Simulation summary

rhombohedral CsKH₆SnO₆ in R3 / DFT-r2SCAN / formation energy -1.4 eV per atom
3R-MoSSe in R3m / SCAN (remark: doubtful: it includes the strain energy of another functional's geometry) / formation energy -0.8 eV per atom
orthorhombic Sn₂Si₃CGe₄ in Imm2, +2% biaxial strain in the (001) plane / DFT-r2SCAN / density of states within about 0.2 eV of the Fermi level 0.094 states/eV per atom / energy relative to the unstrained cell 7.397 meV/atom / mean in-plane stress, positive in tension 2.763 GPa
ZnSiN2 in P-6m2 / DFT (LDA) / volume 11 Å³ per atom
rhombohedral CoNi₂Cu in R3m / PET-OMat-S (machine-learned potential) / elastic constant C44 68.01 GPa / Poisson's ratio (Hill average) 0.309 / longitudinal speed of sound in a polycrystal 5.733 km/s / transverse speed of sound in a polycrystal 3.016 km/s / elastic Debye temperature 451.3 K
Sb2RuAlO6 in C2/m, at 12 GPa / DFT (LDA) (remark: doubtful) / largest spin moment on one atom 0.001 μB
rock-salt NaBr in Fm-3m / WC / volume 26 Å³ per atom; vs measured: volume 26.64 Å³/atom (diffraction)
trigonal ordered Cd₀.₈₇₅Zn₀.₁₂₅Se in P3m1 / PET-OMat-S (machine-learned potential) / lowest optical phonon at the zone centre (negative if imaginary) 17.93 cm⁻¹
rhombohedral CSi₉ in R3m / PET-MAD-S 1.6 (machine-learned potential) / volume 18 Å³ per atom
rhombohedral Ti₃SiS₈ in R3̄m / DFT (LDA) / density 3.328 g/cm³ / mean distance to the nearest neighbour 2.341 Å / lattice constant a 6.666 Å / lattice constant c 16.66 Å / mean distance from the Ti site to its 6 nearest neighbours 2.391 Å
rhombohedral InAlO₃ in R32 / DFT-PBEsol / elastic constant C33 293.7 GPa / elastic constant C44 83.01 GPa / Poisson's ratio (Hill average) 0.305 / longitudinal speed of sound in a polycrystal 7.347 km/s / transverse speed of sound in a polycrystal 3.892 km/s / elastic Debye temperature 589.7 K
monoclinic CoRu₃GeSi₃ in Pm / DFT-PBEsol / formation energy -0.5 eV per atom
tetragonal La₂FeCoSi₂ in P4̄m2, -1.5% biaxial strain in the (100) plane, other dimensions held / DFT-r2SCAN / density of states within about 0.2 eV of the Fermi level 0.484 states/eV per atom
Ba2ZrSnO6 in Fm-3m / DFT-PBEsol / static dielectric constant 29
Sr2ZrRuO6 in I4/m, +2.4% uniaxial strain along [100] / DFT-PBEsol / density of states within about 0.2 eV of the Fermi level 0.260 states/eV per atom / spin polarisation near the Fermi level -93.69 % / largest spin moment on one atom 1.060 μB / energy relative to the unstrained cell 4.184 meV/atom / uniaxial stress, positive in tension 4.478 GPa
hexagonal Li₂InPb in P6₃/mmc / PET-OMat-S (machine-learned potential) / lowest optical phonon at the zone centre (negative if imaginary) -32.05 cm⁻¹